With SCAN+rVV10, we obtain for Au2In3 (space group P-3m1, trigonal) an E_f of -0.3 eV atom⁻¹.
Calculations on CoPt2Pd (space group R-3m, rhombohedral) with PET-OMat-S (machine-learned potential) yield an average volume per atom of 15 Å³/atom.
With GGA-PBEsol, we obtain for the (110) surface of ZnCN2 (space group I-42d) (6.2 Å film) (remark: doubtful: the cells may differ in a second way, such as a distortion that only some of them made, so their differences needn't come from the stated change) an E_vac − E_VBM of 6.2 eV.
With r²SCAN, we obtain for an As dopant on a S site (site 2 of 4) in wurtz-kesterite Ag2ZnSiS4 (substituted fraction x = 1/16) a unit cell dimension a of 6.479 Å, a lattice parameter b of 6.517 Å, a length of lattice vector c of 10.26 Å, a mean distance between the dopant and its 4 nearest neighbours of 2.468 Å and a ΔV_atom/V_atom of 0.787 %.
Calculations on a neutral O vacancy (next to 1 Mg and 5 Zn) in MgZnO2 (space group P2/m) (32-atom cell) with CAM-B3LYP yield a calculated widest band gap in the vicinity of the Fermi level of 5.068 eV and a calculated E_gap (HOMO-LUMO) of 5.068 eV. Measurements on MgZnO2 (alloy, P63mc) find a band gap of 4.5 eV (film).
Calculations on Nb substituting for Zr in Ba2ZrTiO6 (space group P4mm) (1 in 4) with r²SCAN (remark: doubtful) yield a total magnetization of the cell of 0.333 μ_B and a maximum local spin moment of 0.043 μ_B.
With GGA-PBEsol, we obtain for a (110)-oriented Ti5Co3Al2 surface (space group P4/mmm, tetragonal) (film 8.1 angstroms in thickness) (remark: doubtful: two programs disagree under PBEsol) a density of states within about 0.2 eV of the Fermi energy of 0.986 states/eV per atom.
With optPBE-vdW, we obtain for a (010)-oriented K5AuCl4 surface (space group C2/m, monoclinic) (film 4.4 angstroms in thickness) an E_vac − E_VBM of 5.2 eV.
Calculations on the (100) surface of HfTiNi2Si2 (space group Pmn21) (3.7 Å film) with r²SCAN yield an electron work function of 4.4 eV.
Calculations on Ge substituting for In (next to 4 As) in In3Ga4P3As4 (space group R3m) (1 in 9) with GGA-PBEsol (remark: doubtful: it relaxed to a cell whose proportions differ from the given one's by over 8%) yield a ΔE_sub of 0.6 eV.
Calculations on Ba4CuPt7 (space group C2221) (middle pair) with GGA-PBEsol yield a density of states within about 0.4 eV of the Fermi energy of 0.457 states/eV per atom and a pair interaction energy (negative = attractive) of 0.008 eV.
Calculations on the (0001) surface of Mg3ZnAl3 (space group P63/m) (11.7 Å film) with r²SCAN yield an electron work function of 3.8 eV.